crystal & space group & method & remark & result & experiment \\
\hline
Ba2BiInSe5 & Cmc21 & PBE & - & lattice constant a 4.362 Å; lattice constant b 19.456 Å; lattice constant c 13.380 Å & a = 4.328, b = 19.117, c = 13.181 Å (293 K, diffraction, on the paper's own axes) \\
L12 Al3Sc & Pm-3m & revPBE & - & energy of formation -0.44 eV per atom & formation enthalpy = -174 kJ/mol (L12 ordered cubic, 300 K) \\
BIBO (BiB3O6) & - & r2SCAN0 & - & elastic constant C33 140 GPa; elastic constant C44 14.9 GPa; elastic constant C66 76.9 GPa & - \\
tetragonal Ti10SrBa9O30 & P4 & PBEsol & - & volume 12.6 Å³ per atom & - \\
bromargyrite (AgBr) & - & PBE0 & - & computed band gap 2.70 eV & band gap = 2.5 eV (powder, UV-vis diffuse reflectance) \\
hexagonal Sn3Y5 & P63/mcm & r2SCANh & - & lattice constant a 8.947 Å; lattice constant c 6.593 Å & a = 8.902, c = 6.536 Å (precipitate in Ti alloy) \\
B1 ZrN & - & HSE06 & - & elastic constant C33 577 GPa; elastic constant C44 132 GPa; elastic constant C66 132 GPa & C44 = 138 GPa (rock salt) \\
zinc-blende CdS & - & SCAN & - & bulk modulus 62 GPa & CdS (P63mc): bulk modulus = 62 GPa \\
trigonal Cd2EuP2 & P-3m1 & r2SCANh & - & net moment 1.40 μB per atom & saturation moment per atom = 1.38 μB (trigonal CaAl2Si2-type, 1.8 K, magnetometry) \\
C-type Lu2O3 & - & optB86b-vdW & - & volume 14.0 Å³ per atom & volume = 14.04 Å³/atom (diffraction) \\
cubic ZrO2 & - & LDA & without LO-TO splitting & top optical phonon 581 cm⁻¹ & ZrO2 (monoclinic, P21/c): highest zone-centre phonon = 757 cm⁻¹ (highest Raman-active mode, Raman spectroscopy) \\
cubic CdF2 & - & r2SCANh & - & TO phonon at Γ 225 cm⁻¹ & zone-centre TO phonon = 206 cm⁻¹ (fluorite, 298 K) \\
pyrophanite (MnTiO3) & R-3 & PBEsol & without LO-TO splitting & top optical phonon 629 cm⁻¹ & highest zone-centre phonon = 684 cm⁻¹ (ilmenite, ceramic, 300 K, Raman spectroscopy) \\
Ta4AlC3 & P63/mmc & r2SCAN & - & volume 12.8 Å³ per atom & volume = 12.64 Å³/atom (293 K, diffraction) \\
rock-salt SrSe & Fm-3m & r2SCAN+D3 & - & lattice constant a 6.237 Å & a = 6.23 Å (cF8) \\
orthorhombic CuCa2O3 & Immm & rVV10 & - & spin moment of Cu 0.28 μB & ordered moment = 0.1 μB (for Cu, approximate value) \\
hexagonal AlCe3 & P63/mmc & HSE06+D3 & - & net moment 1.03 μB per atom & - \\
hexagonal Re2C & P63/mmc & optB86b-vdW & - & bulk modulus 413 GPa & bulk modulus = 375 GPa (single crystal, single-crystal XRD under compression) \\